Computed values

DFT (PBEsol) run on GaSnTe2 (#123) finished: formation energy = -0.2 eV per atom
PET-MAD-S 1.6 (machine-learned potential) run on AgCuAl2S4 (#82) finished: formation energy = -1.0 eV per atom
LAK run on α-Mg3Bi2 (P-3m1) finished: formation energy = -0.1 eV per atom; vs experiment: formation enthalpy = -30.3 kcal/mol, or -0.263 eV/atom (298 K)
PBE+D3(BJ) run on NaGaS2 (#187) finished: formation energy = -0.3 eV per atom
PBE+D3(BJ) run on Sn4C3Ge (#215) finished: formation energy = 0.8 eV per atom
DFT (PBE) run on PbCaTi2O6 (#123) finished: formation energy = -2.7 eV per atom
PBE+D3(BJ) run on SbVP2Br2 (#187) finished: formation energy = -0.3 eV per atom
r²SCAN+D3(BJ) run on Pt3Se2Te4 (#12), ordering with C2/m symmetry, 39% of pairs unlike finished: formation energy = -0.4 eV per atom
DFT (PBE) run on beta-Sn3N4 finished: formation energy = 0.4 eV per atom
DFT (PBEsol) run on SrAlSiH (#156) finished: formation energy = -0.5 eV per atom
DFT (PBE) run on Ta2Nb3CN4 (P3m1) finished: formation energy = -1.0 eV per atom
DFT (PBE) run on YNiAl3 (#62) finished: formation energy = -0.6 eV per atom; vs experiment: formation enthalpy = -299 kJ/mol (high-temperature direct synthesis calorimetry)